Calculated properties

According to DFT-PBEsol, cubic Y6InBiC2 [No. 225] has a maximum zone-centre phonon frequency ω_max of the modelled cell of 469.3 cm^-1, a Poisson's ratio from the Hill-averaged bulk and shear moduli of 0.202, a polycrystalline longitudinal sound velocity of 5.145 km/s, a polycrystalline shear wave velocity of 3.145 km/s and a Debye temperature from elastic wave velocities of 364.1 K. According to PET-OMat-S+D3(BJ) (machine-learned potential), trigonal ScIn2N3 [No. 164] (-0.5% (0001) biaxial strain) has a cell volume per atom of 12.1 A^3/atom. According to DFT-HSE06, Cd3HgSe4 [R3m] (on the lattice of Cd3HgS4) (remark: without LO-TO splitting) has a top zone-centre optical mode of 230 cm^-1. According to SCAN, trigonal K2Mg2Si2O7 [No. 162] has a cell volume per atom of 11.2 A^3/atom. At the HSE03 level, tetragonal Sc2S [No. 129] shows a theoretical band gap of 0.00 eV. According to DFT-HSE06, orthorhombic Hf5Mo [No. 65] (with the lattice vectors of Ta5Mo) (remark: without LO-TO splitting) has a top zone-centre optical mode of 224 cm^-1. According to DD-RSH-CAM, SrY2O4 [Fd-3m] has a theoretical E_g (direct) of 7.116 eV. When SrY2O4 (Pnma) is measured, the band gap is 6.1 eV (vacuum-ultraviolet reflectance). At the RPA@r²SCAN level, Sc2NbGaC [P4/mmm] shows a formation energy from the elements of -0.56 eV atom⁻¹. At the DFT-PBEsol level, monoclinic In2Al2PAs3 [No. 8] shows a theoretical band gap of 0.82 eV. At the PET-OMAD-S (machine-learned potential) level, trigonal Al3NPAs [No. 156] (+2% axial strain in the [1-100] direction) shows a strain energy per atom of 1.500 meV atom⁻¹ and a σ_uniaxial (tensile > 0) of 1.328 GPa. At the optB88-vdW level, Ti4Ni3Cu [Pmmm] (remark: doubtful: it includes the strain energy of another functional's geometry) shows a formation energy from the elements of -0.29 eV atom⁻¹. At the DFT-PBEsol level, tetragonal Mn3Co4Pb [No. 139] shows a formation energy from the elements of 0.15 eV atom⁻¹.